At the PBE+D3(BJ) level, a sheet of MgAu2SiS4 (space group Pmn21) (1 layer) shows an electron affinity of 3.4 eV.
Measurements on MoTe2 (P63/mmc) find an electron affinity of 4.14 eV (film, 5.6 nm, UPS valence edge combined with the Tauc gap). At the rev-vdW-DF2 level, a sheet of 2H-MoTe2 (space group P63/mmc) (3 layers) shows an electron affinity of 4.0 eV.
According to PBE0@PBE, a (10-10)-oriented film of GaN (approximately 8 Å thick) has an electron affinity of 3.4 eV.
According to HSE06@PBE, the (110) surface of α-CsCl (space group Pm-3m) (14.4 Å film) has an electron affinity of 0.8 eV.
At the DFT-LDA level, a sheet of CdSn5O6 (space group Pmm2) (1 layer) (remark: doubtful) shows an electron affinity of 3.6 eV.
According to DFT-LDA, a sheet of Ga2TeS (remark: doubtful) has an electron affinity of 4.5 eV.
At the DFT-LDA level, an atomically thin sheet of Bi3SbSe3Te3 (space group Pm) (N = 2 layers) (remark: doubtful) shows an electron affinity of 5.0 eV.
At the PW91 level, an YScInN3(010) slab (space group Imm2) (4.7 Å thick film) shows an electron affinity of 2.2 eV.
According to PBE+D3(BJ), an ilmenite ZnSnO3(10-11) slab (8.9 Å thick film) has an electron affinity of 5.6 eV.
At the DFT-LDA level, a GaAlNAs(11-20) slab (space group R3m) (5.3 Å thick film) shows an electron affinity of 4.5 eV.
At the rev-vdW-DF2 level, an atomically thin sheet of AgPb4O4Cl (space group P4/n) (N = 2 layers) shows an electron affinity of 3.2 eV.
At the GGA-PBEsol level, the (10-10) surface of PbSnS2 (space group R-3m) (4.8 Å film) shows an electron affinity of 4.1 eV.
At the HSE06 hybrid DFT level, a PbSnSTe(11-20) slab (space group R3m) (8.6 Å thick film) shows an electron affinity of 3.4 eV.
At the GGA-PBE level, an atomically thin sheet of Si3H shows an electron affinity of 3.7 eV.
At the HSE06@PBE level, a Li3AgPCl(11-20) slab (space group R3m) (7.1 Å thick film) shows an electron affinity of 2.4 eV.
According to GGA-PBEsol, a SnGeN2(010) slab (space group Ima2) (3.8 Å thick film) has an electron affinity of 4.1 eV.